Simulation summary

r²SCAN run on TiVMoPt (space group F-43m) finished: volume per atom = 14.7 Å³ per atom
vdW-DF-C09 run on BaCdAu2Ag (space group F222) finished: volume per atom = 24.1 Å³ per atom
HSE06+D3(BJ) run on HfZrS3Se (space group Cm) finished: volume per atom = 22.0 Å³ per atom
GGA-PBEsol run on MgLa2SiO6 (space group R-3) finished: volume per atom = 10.9 Å³ per atom
DFT-LDA run on CaSnN2 (space group I-42d) finished: volume per atom = 15.2 Å³ per atom
HSE run on ordered Mg0.5Hg0.5Te (space group P3m1) finished: volume per atom = 34.6 Å³ per atom
r²SCAN run on Ti4C2SbTe (space group P-6m2) finished: volume per atom = 15.0 Å³ per atom
PET-OMAD-S (machine-learned potential) run on CaAu2GaAl (space group I-4m2) finished: volume per atom = 20.0 Å³ per atom
HSE run on RhCu2Ga (space group P4/mmm) finished: volume per atom = 12.9 Å³ per atom
r²SCAN run on cubic BaMoO3, +0.5% uniaxial strain along [001] finished: volume per atom = 13.2 Å³ per atom
HSE run on AgTlI2 (space group I4/mcm) finished: volume per atom = 35.2 Å³ per atom; vs experimental value: volume 33.30 Å³/atom (diffraction)
PET-OMat-S (machine-learned potential) run on MnFe2Si (space group Fm-3m) finished: volume per atom = 10.9 Å³ per atom; vs experimental value: volume 10.92 Å³/atom (diffraction)